Computed values

## Ba2HgSbBi (space group Cmc21), Se substitutional on Sb (SeSb), site fraction 1/6
r²SCAN results
unit-cell parameter a: 4.987 Å
cell parameter along the b axis: 18.86 Å
cell parameter along the c axis: 8.310 Å
doped-site bond distance d_avg, averaged over the 2 nearest neighbours: 3.361 Å
lattice volume change on a per-atom basis: -0.293 %

## InPt2Mg (space group P4/mmm), Fe substitutional on Pt (FePt), site fraction 1/16
r²SCAN results
unit-cell parameter a: 4.189 Å
cell parameter along the c axis: 3.757 Å
doped-site bond distance d_avg, averaged over the 12 nearest neighbours: 2.850 Å
lattice volume change on a per-atom basis: -0.150 %

## V3TaTi4Si8 (space group Pmm2)
r²SCAN results
unit-cell parameter a: 3.469 Å
cell parameter along the b axis: 7.453 Å
cell parameter along the c axis: 8.667 Å

## Al2Zn2Ce (space group I4/mmm)
PBEsol results
unit-cell parameter a: 4.150 Å
cell parameter along the c axis: 10.73 Å
crystallographic density D_x: 5.836 g cm⁻³
mean nearest-neighbor separation: 2.612 Å
min. internuclear distance: 2.391 Å

## Al2Zn2Ca, film with its surfaces parallel to the (100) planes, ~8 Å thick
PBEsol results
unit-cell parameter a: 4.084 Å
cell parameter along the b axis: 11.21 Å
mean nearest-neighbor separation: 2.631 Å
vertical height h between the lowest and highest atoms: 6.326 Å

## Mo2Zn3O9 (space group P21/m), Fe substitutional on Mo (FeMo) (site 2 of 2), site fraction 1/4
r²SCAN results
unit-cell parameter a: 7.697 Å
cell parameter along the b axis: 7.021 Å
cell parameter along the c axis: 8.216 Å
doped-site bond distance d_avg, averaged over the 4 nearest neighbours: 1.648 Å
lattice volume change on a per-atom basis: -3.410 %

## YVO4 (space group Cmcm), Ca substituting for Y, 12.5% Ca
r²SCAN results
unit-cell parameter a: 5.765 Å
cell parameter along the b axis: 8.667 Å
cell parameter along the c axis: 7.204 Å
doped-site bond distance d_avg, averaged over the 6 nearest neighbours: 2.359 Å
lattice volume change on a per-atom basis: 0.582 %

## Al5CuNi3Co (space group P4mm)
r²SCAN results
unit-cell parameter a: 2.887 Å
cell parameter along the c axis: 14.29 Å

## NaAlSi (space group P4/nmm)
r²SCAN results
unit-cell parameter a: 4.107 Å
cell parameter along the c axis: 7.299 Å
lab value: a = 4.135, c = 7.379 Å (diffraction)

## Ba3Sc2TaO9 (space group P-3m1)
r²SCAN results
unit-cell parameter a: 5.850 Å
cell parameter along the c axis: 7.191 Å

## Al6NiRu3 (space group Amm2)
r²SCAN results
unit-cell parameter a: 4.316 Å
cell parameter along the b axis: 4.317 Å
cell parameter along the c axis: 14.30 Å
crystallographic density D_x: 6.529 g cm⁻³
mean nearest-neighbor separation: 2.521 Å
min. internuclear distance: 2.491 Å

## WMo2S3Se3 (space group P3m1), V substituting for Mo (next to 3 S and 3 Se), 1 in 8
r²SCAN+D3(BJ) results
unit-cell parameter a: 3.240 Å
cell parameter along the c axis: 18.78 Å
doped-site bond distance d_avg, averaged over the 6 nearest neighbours: 2.409 Å
lattice volume change on a per-atom basis: -0.902 %

## Pt2RhMg3 (space group P-3m1), Cd substitutional on Mg (CdMg) (next to 4 Pt and 4 Rh), site fraction 1/24
r²SCAN results
unit-cell parameter a: 4.411 Å
cell parameter along the c axis: 10.80 Å
doped-site bond distance d_avg, averaged over the 8 nearest neighbours: 2.742 Å
lattice volume change on a per-atom basis: 0.522 %

## Ca2TeCl2 (space group P-3m1), Sb substitutional on Te (SbTe), site fraction 1/6
r²SCAN results
remark: doubtful: the cells may differ in a second way, such as a distortion that only some of them made, so their differences needn't come from the stated change
unit-cell parameter a: 4.326 Å
cell parameter along the c axis: 9.086 Å
lattice volume change on a per-atom basis: 4.327 %

## Ti6CSb2 (space group Fm-3m)
PBEsol results
unit-cell parameter a: 8.271 Å
crystallographic density D_x: 6.370 g cm⁻³
mean nearest-neighbor separation: 2.291 Å
min. internuclear distance: 2.110 Å

## Al4Cu2Ir2Ru (space group C2), Co substitutional on Ru (CoRu), site fraction 1/4
r²SCAN results
unit-cell parameter a: 5.695 Å
cell parameter along the b axis: 5.695 Å
cell parameter along the c axis: 9.118 Å
doped-site bond distance d_avg, averaged over the 8 nearest neighbours: 2.417 Å
lattice volume change on a per-atom basis: -0.947 %